First-principles data

DFT-PBEsol gives InGa3N4 in P-4m2 (under biaxial strain of +2.4% in the (001) plane) an a of 3.334 Å, a c lattice constant of 9.031 Å, a volumetric mass density of 6.288 g/cc, a ⟨dNN⟩ of 1.994 Å, a minimum first-shell coordination distance d_min of N of 1.971 Å and a largest N–ligand distance in the first coordination shell of 2.139 Å. revPBE predicts that CsCl-type RuSi in Pm-3m has an electronic DOS in a window of about ±0.2 eV centered on the Fermi energy of 0.131 states/eV per atom. PBE+D3(BJ) predicts that LuGa2AlO6 in Cm (under biaxial strain of -1.5% in the (001) plane) has a strain energy Es of 4.610 meV per atom and an average in-plane stress (σxx + σyy)/2 (tensile > 0) of -4.255 GPa. DFT-PBEsol predicts that PbP in P4/mmm has an atomic volume of 24.3 Å³ per atom. DFT-PBE predicts that FePtNi2 in P-6m2 (+1.2% [1-100] uniaxial strain) has an avg. transverse strain εT of -0.336 %. LDA+SOC predicts that NbP (niobium phosphide) in P-6m2 has a calculated band gap Eg of 0.00 eV. In the lab, NbP (non-centrosymmetric tetragonal, I41md) shows a band gap of 0 eV (metallic, no gap). DFT-PBE predicts that orthorhombic perovskite sodium tantalate in Pnma (-1% [001] uniaxial strain) has an a of 5.602 Å, a cell parameter along the b axis of 7.863 Å, a c lattice constant of 5.472 Å, a volumetric mass density of 6.942 g/cc, a ⟨dNN⟩ of 2.080 Å and a minimum first-shell coordination distance d_min of Ta of 1.994 Å. When NaTaO3 (perovskite, slightly distorted cubic, Pnma) is measured, a = 3.88 Å (298 K, pseudocubic cell, on the paper's own axes). When unstrained NaTaO3 (Pnma) is measured, the density is 7.127 g/cm³ (single crystal). DFT-r2SCAN predicts that L12 Pt3Ga has an electronic DOS in a window of about ±0.2 eV centered on the Fermi energy of 0.639 states/eV per atom and a mean magnitude of the group velocity on the Fermi surface of 3.653 10⁵ m/s. DFT-PBEsol predicts that SnZn3O4 in C2/m has a conduction-band effective mass of 0.51 m_e. DFT (LDA) gives W2Mo2Se7Te in P3m1 (+3% (0001) biaxial strain, out-of-plane dimension fixed) a calculated band gap Eg of 0.35 eV. HSE06@PBE gives CsCl-type cesium bromide (pressure: 2 GPa) a calculated minimum vertical band gap of 5.924 eV. As measured, CsBr (Pm-3m) at ambient pressure has a band gap of 7.3 eV. DFT (LDA) gives Nb4VN5 in I4/m an electronic DOS in a window of about ±0.2 eV centered on the Fermi energy of 0.551 states/eV per atom, a spin polarization near the Fermi level of 28.29 % and a largest on-site spin moment of 1.085 μ_B. MACE-MPA-0 (machine-learned potential) gives CrMnV2O8 in C2/m a lowest zone-center optical phonon frequency (negative if imaginary) of -87.33 cm^-1. PET-OMAD-S (machine-learned potential) predicts that InGaPAs in P3m1 has an atomic volume of 24.1 Å³ per atom. DFT-PBE predicts that MnV in Pm-3m has an atomic volume of 11.8 Å³ per atom. Experimentally, it has a volume of 12.19 Å³/atom (diffraction). DFT-PBE gives TiVO3 in R3c (under biaxial strain of +2% in the (10-10) plane) an atomic volume of 10.5 Å³ per atom.